First-principles data

r2SCAN run on ordered SrS0.5Se0.5 [#166] finished: atomic volume = 29 Å³ per atom
HISS run on SbNbO4 [#36] finished: atomic volume = 14 Å³ per atom; vs experimental value: SbNbO4 (Pna21): volume = 13.47 Å³/atom (diffraction)